Calculated properties

InAlO₃ (R32, #155) (+1.5% axial strain in the [1-100] direction) was studied in SevenNet-0 (machine-learned potential), where its V/N equals 11.0 Å³/atom.

silicon(IV) oxide (I4₁/amd, #141) was studied in GGA-PBE, where its V/N equals 8.9 Å³/atom. Experiment gives SiO2 (P3221) a volume of 12.58 Å³/atom (298 K, diffraction).

Within MS2, body-centered cubic molybdenum (at a pressure of 1.5 GPa) is found to have a V/N of 15.4 Å³/atom. In the lab, Mo (Im-3m) at ambient pressure shows a volume of 15.58 Å³/atom (diffraction).

Within PET-OMAD-S+D3(BJ) (machine-learned potential), Ga₅AlP₆ (Cm, #8) (+1% (001) biaxial strain) is found to have a V/N of 19.9 Å³/atom.